Computed values

| compound | symmetry | system | functional | remark | calculated E_gap [eV] | experimental value |
|---|---|---|---|---|---|---|
| (001)-oriented monoclinic gallium sesquioxide surface | - | 11.4 Å film | HSE06@PBE | - | 2.62 | bulk Ga2O3 (β, C2/m): optical gap 4.7 eV (single crystal, (001) face, UV transmission) |
| monoclinic Pb₃S₃Se₂Sn₃Te | Cm | - | PBE | - | 0.33 | - |
| tetragonal AgReO₄ (silver(I) perrhenate) | I4₁/a | - | PBE | doubtful | 2.50 | - |
| HfZrO4 | I41/a | (110) surface, 5.4 Å film | HSE06@PBE | - | 4.77 | - |
| GaP (gallium monophosphide) | - | (110) face, 3.9 Å film | PBE0@PBE | - | 3.33 | bulk GaP (F-43m): band gap 2.26 eV (300 K) |
| rhombohedral ordered In₀.₅Ga₀.₅S | R3m | nanosheet, 3 layers | r2SCAN+D3(BJ) | - | 1.48 | - |
| AlBN₂ | - | slab model of the (112̄0) surface, about 8 Å thick ({110} on the underlying cubic axes), with Sb for the outermost Al | PBEsol0 | - | 4.45 | - |
| In₃Ni₂ | - | slab model of the (0001) surface, about 10 Å thick | PBE | - | 0.00 | - |
| Pd (palladium) | - | (001) face, 17.7 Å film | PBEsol | - | 0.00 | bulk Pd (Fm-3m): band gap 0 eV (a metal, no gap) |
| rhombohedral Bi₂LiNaO₆ | R32 | - | AM05 | - | 0.31 | - |
| monoclinic ordered Sn₀.₂₅Ge₀.₇₅O₂ | C2/m | - | PBEsol | - | 1.21 | - |
| BaHCl | P4/nmm | (100) surface, 11.1 Å film | PBE | - | 3.46 | - |
| rhombohedral Bi₂GeTe₄ | R3̄m | nanosheet, 1 layer | HSE06 | - | 1.40 | bulk Bi2GeTe4 (trigonal, R-3m): band gap 0.19 eV |
| alpha-Sr2VO4 | I4/mmm | (001) surface, 19.1 Å film | PBEsol | - | 0.00 | Sr2VO4 (I4/mmm): band gap 0.2 eV (film, optical conductivity) |
| monoclinic AlGaInN₆Sc₃ | Cm | - | LDA | - | 1.23 | - |
| (100)-oriented tetragonal ordered Sn₀.₅Si₀.₅O₂ surface | P4̄2₁m | 6.8 Å film | HSE06@PBE | - | 3.70 | - |
| Y2Cl3 | C2/m | - | HSE06@PBE | - | 1.27 | optical gap 1.14 eV (at room temperature, from optical reflectance, on a pressed powder) |
| (010)-oriented orthorhombic HfNTi surface | Cmmm | 11.3 Å film | PBEsol | - | 0.00 | - |
| GePbCSn | R3m | (11-20) surface, 4.1 Å film | PBEsol | - | 0.54 | - |
| monoclinic Hg₂O₄Te | P2/c | - | rev-vdW-DF2 | - | 0.29 | - |
| monoclinic ordered W₀.₂₅Mo₀.₇₅S₂ | Cm | nanosheet, 2 layers | HSE06 | - | 1.84 | - |
| Mo2S3Se | Pm | - | HSE06@PBE | - | 1.34 | Mo2S3Se (alloy, P63/mmc): optical gap 1.79 eV (1 layer, photoluminescence) |
| TaNb2C3 | P-3m1 | - | PBE | - | 0.00 | - |
| rhombohedral BaHgO₂ | R3̄m | - | PBEsol+D3(BJ) | - | 2.25 | - |